Within r2SCAN, Ti7Ta2O7N2 (0 1 0) in Amm2, No. 38 is found to have a surface energy per unit area of 2.10 J m-2. Within r2SCAN, Sr8O7 (2 1 1) in Fm-3m, No. 225 is found to have a surface energy per unit area of 1.02 J m-2. Within PBEsol, Ba4Pt4CdZn2In in P222, No. 16 is found to have a cell volume per atom of 25.4 Å^3/atom. Within r2SCAN, K6Ir2O9 in Pmmn, No. 59 is found to have a compression modulus of 37 GPa. Within HSE06, YbO in Fm-3m is found to have a calculated minimum direct band gap of 0.75 eV. Experiment gives YbO (Fm-3m) a band gap of 0.25 eV (film, optical absorption). Na2AsSe2S in C2/m, No. 12 was studied in HSE06, where its calculated bandgap equals 2.24 eV. Ni2Ga2Al in P-3m1, No. 164 was studied in PBEsol, where its cell volume per atom equals 13.4 Å^3/atom. Within r2SCAN, Cd2GeSiP4 in I-4, No. 82 is found to have a r2SCAN electronic dielectric constant of 10.20. LuMnSi2 in C2/m (no spin) was studied in r2SCAN, where its E_form equals -0.44 eV atom⁻¹. Within the study of doping limits (r2SCAN, against HSE06's band edges), KCuCO3 in Ibca, No. 73 is found to have an n-type doping limit (E_CBM − EF) of 2.24 eV. Within r2SCAN+rVV10, Cu2InAlSeS3 in P1 is found to have a cell volume per atom of 20.3 Å^3/atom. SrV2O4 in Pmmn was studied in r2SCAN, where its compression modulus equals 125 GPa.